Calculations on rhombohedral Cu₃K₃P₂ [R-3m] with PBEsol+D3(BJ) yield an average volume per atom of 21 Å3/atom. Measurements on Cu3K3P2 (R-3m) find a volume of 23.53 Å³/atom (diffraction). Calculations on RbNa2P [R-3m] with SevenNet-0 (machine-learned potential) (remark: doubtful: it relaxed to a cell whose proportions differ from the given one's by over 8%) yield an average volume per atom of 32 Å3/atom. With LDA, we obtain for trigonal ZnCdMg₄O₆ [P-3m1] an average volume per atom of 10 Å3/atom. Calculations on monoclinic AlGaB₂N₄ [Pm] with r2SCAN-L yield an average volume per atom of 8 Å3/atom. With PBEsol, we obtain for cubic InNiGe [F-43m] an average volume per atom of 17 Å3/atom. With HSEsol, we obtain for rhombohedral Al₅P₂As₂Bi [R3m] an average volume per atom of 23 Å3/atom. Calculations on rhombohedral Ag₃LiNa₂C₆ [R32] with HISS yield an average volume per atom of 20 Å3/atom. Calculations on tetragonal MgCaCs₂As₂ [P-4m2] with HISS yield an average volume per atom of 34 Å3/atom.